Calculated properties

Within PBE+D3(BJ), Nb₂WMoS₈ (space group Pmm2) (uniaxial [100] strain of +3%) is found to have an energy relative to the unstrained structure of 9.232 meV per atom and a σ_uniaxial (tensile > 0) of 5.311 GPa.
Within PBEsol, K₃LiO₂ (space group Pn-3m) (at 8 GPa) is found to have a computed E_g (direct) of 2.061 eV.
NbW₃S₄Se₄ (space group Pm) (uniaxial strain ∥ [010]: +1.5%, transverse dimensions constant) was studied in r2SCAN+D3(BJ), where its mean nearest-neighbour distance equals 2.451 Å, its distance from niobium to the closest atom in its first coordination shell equals 2.439 Å and its maximum first-shell bond length around niobium equals 2.588 Å.
Within r2SCAN, Cu2VSiO5 (space group P21) is found to have a largest on-site spin moment of 1.770 μ_B.
Within PBEsol, VSi₅C₆ (space group P-4m2) (at 5 GPa) is found to have a ΔV/V of -2.175 %.
Al₂Ge₂Se₂S₃ (space group P3m1) was studied in rev-vdW-DF2, where its E_f equals -0.67 eV atom⁻¹.
α-elemental tin (space group Fd-3m) was studied in PBE, where its cell volume per atom equals 36.7 A^3/atom. Experiment gives it a volume of 34.19 Å³/atom (diffraction).
Ge₃In₂O₆ (space group I4/mmm) was studied in r2SCAN, where its cell volume per atom equals 14.4 A^3/atom.
Sc₂InAlO₆ (space group R3) was studied in r2SCAN, where its G_VRH equals 87.84 GPa, its Young's modulus (Voigt–Reuss–Hill average) equals 229.4 GPa, its C11 equals 343.2 GPa, its C12 equals 168.1 GPa and its C13 equals 121.9 GPa.
Within MACE-MPA-0 (machine-learned potential), LiAg3Al4O8 (space group C2) (remark: without LO-TO splitting) is found to have a highest-frequency Γ mode without LO–TO splitting of 823 cm⁻¹.
MnPtAgPb (space group F-43m) was studied in PBEsol, where its E_f equals 0.13 eV atom⁻¹.
Within LDA, In₂GaP₃ (space group Cmc2₁) is found to have an electron effective mass m* of 0.05 m_0.